Computed values

r2SCAN meta-GGA run on Ti2AlC MAX phase finished: formation enthalpy = -0.8 eV/atom
r2SCAN meta-GGA run on beta′-CuZn finished: volume per atom = 12 A^3/atom [observed: volume = 12.77 Å³/atom (diffraction)]
DFT (PBEsol) run on zinc-blende ZnS (space group F-43m), [111] axis strained uniaxially by -0.8% finished: volume per atom = 19 A^3/atom [observed: unstrained ZnS (F-43m): volume = 19.78 Å³/atom (diffraction)]
rSCAN run on CuAu-ordered In0.5Ga0.5P, (001)-plane biaxial strain: +2% finished: hole effective mass (harmonic mean over directions) = 0.200 m0, energy relative to the unstrained structure = 6.699 meV atom⁻¹, average in-plane stress (tensile positive) = 2.235 GPa
DFT (PBEsol) run on B4AsN3 (space group P-43m) finished: effective mass of electrons = 0.31 m0
DFT (PBEsol) run on NaLiS (space group F-43m) finished: Voigt–Reuss–Hill shear modulus = 13.72 GPa, modulus of elasticity (Hill average) = 36.36 GPa, highest Gamma-point phonon wavenumber of the calculated cell = 359.5 cm⁻¹, mixing energy relative to Li2S and Na2S in the Fm-3m structure = 74.54 meV atom⁻¹, Hill-averaged Poisson ratio = 0.325, polycrystalline P-wave velocity = 5.467 km s⁻¹
DFT (PBEsol) run on BaMg2Bi2 (space group C2/m) finished: K_0 = 36 GPa
AM05 run on zinc-blende AlAs (space group F-43m), [110] axis strained uniaxially by -3.6% finished: volume per atom = 23 A^3/atom [observed: unstrained AlAs (F-43m): volume = 22.67 Å³/atom (diffraction)]